Y3Lu3Al2N (space group Fmm2) was studied in DFT (PBEsol), where its average volume per atom equals 22.7 Å³ per atom.

Within SOGGA, rhombohedral magnesium lead sulfide Mg3Pb4S7 (space group R-3m) ([1-100], [0001] shear strain component = +2.25%) is found to have a calculated Eg of 0.00 eV.

monoclinic Cu2 Ge1 Hg1 S2 Se1 Te1 (space group Cm) (using the Cu2HgSiSeS2Te cell parameters) was studied in PET-OMAD-S (machine-learned potential), where its bulk modulus equals 70 GPa.

BiTaO4 (space group C2/m) was studied in MS0, where its calculated Eg equals 1.79 eV. Experiment gives BiTaO4 (P-1) a band gap of 2.77 eV (powder, UV-visible diffuse reflectance).

Within hybrid DFT (HSE06), trigonal ordered Na0.5K2.5P (space group P3m1) is found to have a formation energy from the elements of -0.23 eV/atom.

tetragonal zirconium ruthenium nitride ZrRu2N (space group P4/nmm) (using the ZrNb2N cell parameters) was studied in vdW-DF2, where its net spin moment equals 0.19 Bohr magnetons per atom.

monoclinic C2 Ge3 Pb1 Si14 (space group Pm) ((100)-plane biaxial strain: +1%) was studied in GFN1-xTB (tight binding), where its calculated Eg equals 0.00 eV.

monoclinic hafnium tin platinum sulfide HfSnPt2S8 (space group C2/c) was studied in DFT (PBEsol), where its average volume per atom equals 21.0 Å³ per atom.